[HSE06@PBE] AlRbBr4 (space group P21/c): calculated minimum vertical band gap = 3.864 eV
[DFT (LDA)] ZrSn3S8, sheet, -1.5% uniaxial strain in its plane, at right angles to a shortest lattice vector: calculated minimum vertical band gap = 1.117 eV
[HSE06@PBE] Ga6AlInP8 (space group Pm), -1.6% uniaxial strain along [010]: calculated minimum vertical band gap = 2.098 eV
[DFT (PBE)] CdMgHF3 (space group Cmcm): calculated minimum vertical band gap = 4.702 eV
[DFT (LDA)] zinc telluride (ZnTe), +2% isotropic strain within the (111) plane: calculated minimum vertical band gap = 1.070 eV [measured: unstrained ZnTe (cubic, F-43m): band gap = 2.26 eV (300 K)]
[DFT (PBE)] Sn2Mg4SiGeO12 (space group R3): calculated minimum vertical band gap = 2.712 eV
[optB88-vdW] Sn3CdO4 (space group P4mm): calculated minimum vertical band gap = 1.470 eV
[mBJ] ZrHf3O8 (space group P1), +3% shear, axes [010] and [001]: calculated minimum vertical band gap = 5.252 eV
[DFT (PBEsol)] As4Se3S3, atomically thin sheet, uniaxial strain ε_xx = +2%, x ∥ shortest lattice vector: calculated minimum vertical band gap = 1.957 eV
[DFT (r2SCAN)] P2TeO8 (space group Pnnm), initial symmetry Pnnm: calculated minimum vertical band gap = 0.529 eV
[DFT (PBE)] Sc3Al2N5 (space group Immm): calculated minimum vertical band gap = 1.105 eV
[DFT (PBEsol)] PtTiCa2O6 (space group C2/m), -0.5% isotropic strain within the (010) plane: calculated minimum vertical band gap = 1.153 eV
[DFT (PBEsol)] InCu2ScO4 (space group P2/m), uniaxial strain ε = -1.5% along [100]: calculated minimum vertical band gap = 1.392 eV
[DFT (PBEsol)] TlGeI3 (space group R3m), using the CsGeI3 cell parameters: calculated minimum vertical band gap = 0.465 eV
[HSE06@PBE] HfNF (space group P-1), +2% biaxial strain in the (001) plane: calculated minimum vertical band gap = 4.208 eV
[hybrid DFT (HSE06)] platinum disulphide (PtS2), atomically thin sheet: calculated minimum vertical band gap = 2.891 eV
[DFT (PBEsol)] magnesium germanium nitride (MgGeN2) (space group P21/c), +2% isotropic strain within the (010) plane: calculated minimum vertical band gap = 2.242 eV [measured: MgGeN2 (Pna21): band gap = 4.28 eV (film, optical transmittance)]
[DFT (PBEsol)] In3Ga2AlP6 (space group P3m1), +2.4% biaxial strain in the (0001) plane, other dimensions held: calculated minimum vertical band gap = 0.537 eV
[GW (G₀W₀@PBEsol)] Ge3Si5 (space group Cmm2): calculated minimum vertical band gap = 0.743 eV
[HSE06@PBE] Sn5HfN8 (space group F-43m): calculated minimum vertical band gap = 1.881 eV
[GFN1-xTB (tight binding)] W4SSe7 (space group P3m1): calculated minimum vertical band gap = 1.385 eV
[HSE06@PBE] HfSSe (space group P2/m): calculated minimum vertical band gap = 1.468 eV
[r²SCAN+rVV10] In2PAs (space group P-4m2), +4.5% shear strain between [110] and [001]: calculated minimum vertical band gap = 0.393 eV
[hybrid DFT (HSE06)] GaCd2CuS4 (space group I-42m), -3.6% isotropic strain within the (100) plane: calculated minimum vertical band gap = 1.849 eV